According to r2SCAN, LiHg2PS4 (space group Pmn21) has a volume of 23.1 A^3/atom. At the r2SCAN+rVV10 level, ordered Cd0.75Zn0.25Te (space group I-42m) shows a volume of 32.8 A^3/atom. According to r2SCAN+rVV10, RhSe (space group Cmcm) has a volume of 21.2 A^3/atom. As measured, RhSe (P63/mmc) has a volume of 15.95 Å³/atom (diffraction). At the r2SCAN+rVV10 level, Ag3InAl2Se6 (space group I-4) shows a volume of 25.4 A^3/atom. At the r2SCAN+rVV10 level, the random-alloy phase of Bi1.75Fe0.25S3 (space group P1) (remark: The cell didn't keep the structure that is given, since its atoms moved up to 1.2 Å from their sites, so its values are those of a distorted form) shows a volume of 25.8 A^3/atom. At the r2SCAN+rVV10 level, a random alloy of B0.875Ga0.125N (space group P63/mmc) (remark: The cell didn't keep the structure that is given, since its atoms moved up to 1.2 Å from their sites, so its values are those of a distorted form) shows a volume of 10.1 A^3/atom. At the r2SCAN level, Sm2CoScO6 (space group P21/c) shows a volume of 11.5 A^3/atom. According to r2SCAN, the random-alloy phase of Cu0.75Ag0.25AlS2 (space group I-42d) has a volume of 19.0 A^3/atom.